orthorhombic PoTeSe (Cmc2<sub>1</sub>, no. 36) by rev-vdW-DF2 → density 6.37 g/cm3, decomposition energy (negative if stable) 100 meV atom⁻¹
cubic CsW<sub>4</sub>O<sub>12</sub> (Im-3m, no. 229) by r2SCAN → density 7.63 g/cm3, cohesive energy of the solid 6.09 eV atom⁻¹, N(E<sub>F</sub>) 0.126 per eV per atom
Sc5Hf3Ni8 (Pm-3m), (211) surface, no spin by PBEsol → γ<sub>surf</sub> 1.8 J m⁻²
orthorhombic PNTe (Cmce, no. 64) by r²SCAN+rVV10 → volume 21 Å³ per atom
trigonal GdZn<sub>3</sub>O<sub>4</sub> (P-3m1, no. 164) by r2SCAN → site magnetic moment (max.) 6.84 Bohr magnetons, μ_0M_s 0.00 T, absolute value of the spin polarization at E<sub>F</sub> 0.00 %, E(lowest non-FM order) − E(FM) -6 meV per magnetic atom
monoclinic ZrO<sub>2</sub> (C2/m, no. 12), (001) face by r2SCAN → γ<sub>surf</sub> 0.8 J m⁻² [measured: ZrO2 (monoclinic, P21/c): mean surface energy 1.9 J/m² (surface enthalpy, derived from calorimetric data)]
tetragonal CoNiIr<sub>2</sub> (I-4m2, no. 119) by r2SCAN → heat of formation 0.0 eV atom⁻¹
trigonal SnCF<sub>8</sub> (P31m, no. 157) by r²SCAN+rVV10 → calculated E<sub>g</sub> (direct) 4.53 eV
tetragonal LaBiOSeS (P4/nmm, no. 129) by r2SCAN → volume 24 Å³ per atom
orthorhombic Ba<sub>2</sub>Bi<sub>2</sub>OSe<sub>4</sub> (P2<sub>1</sub>2<sub>1</sub>2<sub>1</sub>, no. 19) by r2SCAN → calculated E<sub>g</sub> (direct) 1.69 eV
orthorhombic LaV<sub>3</sub>O<sub>6</sub> (P2<sub>1</sub>2<sub>1</sub>2<sub>1</sub>, no. 19) by r²SCAN+U (remark: the magnetic order is undecided) → magnetic moment per atom 0.0 μB per atom
tetragonal Sr<sub>4</sub>Mn<sub>2</sub>NCl<sub>9</sub> (P-42<sub>1</sub>m, no. 113) by r²SCAN+U+rVV10 → density 3.23 g/cm3, decomposition energy (negative if stable) 43 meV atom⁻¹
cubic Be<sub>4</sub>SiN<sub>4</sub> (P-43m, no. 215) by r2SCAN → shear modulus μ 232 GPa, E 532 GPa
monoclinic FeSiO<sub>3</sub> (C2/c, no. 15) by r²SCAN+U → volume 11 Å³ per atom [measured: FeSiO3 (Pbca): volume 10.94 Å³/atom (297 K, diffraction)]
cubic NiPd<sub>2</sub>Zn (Fm-3m, no. 225), (112) face by r2SCAN → γ<sub>surf</sub> 1.5 J m⁻²
orthorhombic Y<sub>2</sub>Si<sub>2</sub>B (Amm2, no. 38) by r2SCAN → volume 18 Å³ per atom
trigonal Ti<sub>2</sub>MoFe<sub>6</sub> (P-3m1, no. 164), (10-10) face by r2SCAN → γ<sub>surf</sub> 2.6 J m⁻²
triclinic Mn<sub>4</sub>Ir<sub>2</sub>H<sub>11</sub> (P1, no. 1) by r2SCAN → shear modulus μ 34 GPa, E 88 GPa
Nb4Mn8Sn3Ge (Pm-3m), (310) surface by r2SCAN → γ<sub>surf</sub> 1.5 J m⁻²
rhombohedral Sb<sub>2</sub>TeS<sub>2</sub> (R3m, no. 160) by HSE06 → calculated E<sub>g</sub> (direct) 1.05 eV, calculated E<sub>g</sub> (with SOC) 0.71 eV
orthorhombic CrFeB<sub>2</sub> (Pmc2<sub>1</sub>, no. 26), (021) face by PBEsol → γ<sub>surf</sub> 3.3 J m⁻²
orthorhombic Fe<sub>2</sub>Ga<sub>2</sub>Te<sub>5</sub> (Pmmn, no. 59) by r²SCAN+rVV10 → volume 29 Å³ per atom
orthorhombic Li<sub>2</sub>Mn<sub>2</sub>GeO<sub>5</sub> (Cmc2<sub>1</sub>, no. 36), (010) face by r2SCAN → γ<sub>surf</sub> 0.9 J m⁻²
cubic Sc<sub>2</sub>FeRh (Fm-3m, no. 225) by r2SCAN → heat of formation -0.4 eV atom⁻¹
cubic Mg<sub>3</sub>Rh<sub>2</sub>H<sub>12</sub> (Pn-3, no. 201) by HSE06 → calculated E<sub>g</sub> (direct) 4.43 eV
MoAu$_{2}$CO$_{6}$ (P$\bar{1}$) by r²SCAN+rVV10 → heat of formation -1.2 eV atom⁻¹
insoluble anhydrite (CaSO<sub>4</sub>) by DD-r²SCANH → excess of the smallest direct bandgap over the fundamental bandgap at the DD-r2SCANH level 0.52 eV
orthorhombic Ti<sub>2</sub>GeO<sub>5</sub> (Imma, no. 74) by r²SCAN+U → density 4.32 g/cm3, decomposition energy (negative if stable) 37 meV atom⁻¹, N(E<sub>F</sub>) 0.01 per eV per atom
orthorhombic SrTiO (Pmma, no. 51) by r2SCAN → magnetic moment per atom 0.0 μB per atom
tetragonal PtBe (P4/mmm, no. 123) by r2SCAN → magnetic moment per atom 0.0 μB per atom
trigonal Li<sub>4</sub>CaSeI<sub>4</sub> (P3m1, no. 156) by r2SCAN → calculated bandgap 3.9 eV
cubic Cs<sub>2</sub>ZrMoO<sub>6</sub> (Fm-3m, no. 225) by r2SCAN → volume 14 Å³ per atom